When orthorhombic Ca3Pd2Zn9 (Immm) is calculated with r2SCAN meta-GGA, the total magnetic moment per atom is 0.00 μ_B/atom. When orthorhombic MgAg2Au3 (Cmmm) is calculated with r2SCAN meta-GGA, the bulk modulus is 116 GPa. We ran r2SCAN meta-GGA on monoclinic KLa2NbO6 (C2/m) and found that its E_f is -3.29 eV per atom. When Ba3As4O12 (Im-3m) is calculated with r2SCAN meta-GGA, the bulk modulus is 153 GPa. When Ta6Cu8Be15 (Fm-3m) is calculated with r2SCAN meta-GGA, the mass density is 9.22 g/cm^3, the energy above the convex hull of competing phases is -45 meV per atom, the cohesive energy of the solid is 4.92 eV per atom and the DOS(E_F) is 0.19 per eV per atom. When trigonal La3Ga3Al2SnO14 (P321) is calculated with a fit to the RPA's screening (on r2SCAN's bands), the range-separation parameter μ is 1.40 Å⁻¹. We ran Boltzmann equation in the hybrid HSE06 on tetragonal NaZn2AlS4 (I-42m) and found that its coherence fraction κ_C/κ_L at 300 K (HSE06, BTE) is 2.78 %, its κ_lat anisotropy (most conductive over least conductive direction) at T = 300 K in HSE06 is 1.12, its κ_L along the lowest-κ_L direction (HSE06, 300 K) is 6.01 W m⁻¹ K⁻¹, its mean phonon Γ/ω (HSE06, 300 K) is 1.8 % and its average lattice thermal conductivity at 300 K from the Boltzmann transport equation (HSE06) is 6.50 W m⁻¹ K⁻¹. We ran r2SCAN with independent particles and HSE06's gap on wurtzite InP (P63mc) and found that its polarization anisotropy of the absorption onset is 0.10 eV, its ε_∞ (IPA) is 8.67, its theoretical maximum solar cell efficiency for a film 500 nm thick is 26.4 % and its optical absorption coefficient α at 589 nm is 3.48 per μm. Measurements on InP (cubic, F-43m) find an electronic permittivity of 9.9. When monoclinic Sr2Ni (C2/m) is calculated with r2SCAN+rVV10 (remark: the magnetic order is undecided), the total magnetic moment per atom is 0.00 μ_B/atom. We ran r2SCAN+rVV10 on tetragonal Al4SnSb2Se (I-42m) and found that its mass density is 4.08 g/cm^3, its energy above the convex hull of competing phases is 72 meV per atom and its cohesive energy of the solid is 3.60 eV per atom. When orthorhombic La4O4Se3 (Amm2) is calculated with r2SCAN+rVV10, the computed direct band gap is 1.81 eV. When La4O4Se3 (Amm2) is measured, the band gap is 1.9 eV (powder, diffuse reflectance). We ran r2SCAN+rVV10 on monoclinic Mg2ZnS3 (Cc) and found that its E_f is -1.41 eV per atom. When monoclinic Ca2V3O8 (C2/m) is calculated with HSE06 hybrid DFT, the Λ at κ_cum/κ_L = 0.5 (HSE06 phonon BTE, 300 K) is 26.5 nm and the relative contribution of four-phonon processes to the scattering of heat-carrying modes at 300 K, from the Boltzmann transport equation with HSE06 is 6.3 %. We ran strained cells' stresses (r2SCAN+rVV10) on CuPt-ordered In0.5Ga0.5P (R3m) and found that its AMSET input longitudinal modulus is 135 GPa. We ran r2SCANh on tetragonal Ba3In2O6 (I4/mmm) and found that its E_f is -2.42 eV per atom. We ran anisotropic Eliashberg theory in r2SCAN on hexagonal Ti3SiN2 (P63/mmc) and found that its T_c (anisotropic Eliashberg, r2SCAN, any SOC correction included) is 3.6 K. When BaCa3La2Sb2O12 (P1) is calculated with r2SCANh, the ion-clamped dielectric constant is 3.72, the wavenumber of the lowest optical phonon at the Γ point is 81 1/cm and the highest phonon frequency at Γ with the non-analytical term correction is 711 1/cm. When Ca2Sc2Sn2O (I4/mmm) is calculated with HSE06 hybrid DFT, the Λ at κ_cum/κ_L = 0.5 (HSE06 phonon BTE, 300 K) is 24.3 nm and the relative contribution of four-phonon processes to the scattering of heat-carrying modes at 300 K, from the Boltzmann transport equation with HSE06 is 13.7 %. When a (010)-oriented orthorhombic ordered Mg0.25Cd0.75S surface (Pmn21) is calculated with r2SCAN meta-GGA, the specific surface energy is 0.45 J/m^2. We ran r2SCAN meta-GGA on tetragonal NaCuO (I4/mmm) (temperature: 300, carriers: holes, doping: 19) and found that its AMSET input longitudinal modulus is 85 GPa. We ran r2SCAN+rVV10, from the Fermi surface on tetragonal Sn4SbTe5 (I4/mmm) and found that its direction-averaged plasma frequency is 3.63 eV. When orthorhombic La5Ni4Cu2In11 (Cmmm) is calculated with r2SCAN meta-GGA, the shear modulus G is 35 GPa and the tensile modulus is 92 GPa. We ran r2SCAN meta-GGA on Sc6AsS3 (P21/m) and found that its electrical resistivity of a square nanowire 8 nm wide at 300 K (r2SCAN, with any SOC correction) is 158.9 uOhm cm, its Drude momentum relaxation time of electrons at 300 K in r2SCAN, with any spin-orbit coupling correction included is 11.4 fs, its phonon contribution to the resistivity at 77 K from Ziman's formula with the r2SCAN functional and any spin-orbit coupling (SOC) correction is 20.76 uOhm cm, its plasma frequency (r2SCAN, with any SOC correction) is 1.70 eV, its phonon-limited (1/ρ)(dρ/dT) at T = 300 K is 0.374 % per K and its resistivity anisotropy ρ_max/ρ_min (r2SCAN, with any spin-orbit correction) is 1.41. When tetragonal ordered PtSe0.25S0.75 (P-4m2) is calculated with r2SCAN meta-GGA, the ion-clamped dielectric constant is 13.19, the wavenumber of the softest optical phonon is 31 1/cm, the highest phonon frequency at Γ with the non-analytical term correction is 460 1/cm, the maximum refractive index n over all polarization directions is 4.13 and the ⟨Z*⟩(Pt) is -0.64 e. We ran HSE06, with r2SCAN's spin-orbit correction on thiogallate-type CdAl2S4 and found that its computed bandgap of the photodiode absorber is 4.02 eV. We ran r2SCAN+rVV10 on CuAu-type NaBi and found that its mass density is 6.97 g/cm^3, its energy above the convex hull of competing phases is -51 meV per atom, its cohesive energy of the solid is 2.23 eV per atom and its DOS(E_F) is 0.32 per eV per atom. Measurements on NaBi (P4/mmm) find a density of 6.65 g/cm³ (X-ray). When tetragonal Ba2AgTeO6 (I4/m) is calculated with r2SCAN meta-GGA, the mean atomic volume is 14.8 Å^3/atom. When spinel Mg2GeO4 is calculated with r2SCAN meta-GGA, the average sound velocity v_m is 5.52 km s⁻¹, the highest acoustic velocity v_max over all propagation directions is 8.87 km s⁻¹, the speed of the slowest acoustic mode in its slowest direction is 4.48 km s⁻¹, the polycrystalline specific acoustic impedance ρv_L is 37.6 MRayl and the Cahill minimum thermal conductivity κ_min at 300 K is 1.57 W m⁻¹ K⁻¹. When monoclinic Ca3YTi4O12 (Pm) is calculated with r2SCAN+rVV10, the degree of current spin polarization (negative when minority-spin dominated) is 87 %, the square root of the Fermi-surface average of v_F² is 2.91 10⁵ m/s, the minimum plasma frequency over all directions is 1.93 eV, the ρλ figure of merit is 36.1 10⁻¹⁶ Ω m², the product of bulk resistivity and mean free path along the most favourable axis is 34.5 10⁻¹⁶ Ω m² and the (ρλ)_max (worst axis) is 39.6 10⁻¹⁶ Ω m². When rhombohedral Ni2Mn3O8 (R-3m) (temperature: 300) is calculated with r2SCAN+U, the four-phonon contribution to the total scattering rate of heat-carrying phonons at 300 K (BTE, r2SCAN+U) is 3.6 % and the phonon mean free path at 50% cumulative lattice thermal conductivity at 300 K (BTE, r2SCAN+U) is 54.1 nm. We ran HSE06+D3 on AgCuZnGeTe4 (I-4) and found that its computed direct band gap is 0.53 eV, its mass density is 6.18 g/cm^3 and its energy above the convex hull of competing phases is 30 meV per atom. We ran r2SCAN meta-GGA on Ca5Au3 (I4/mcm) and found that its E_f is -0.71 eV per atom.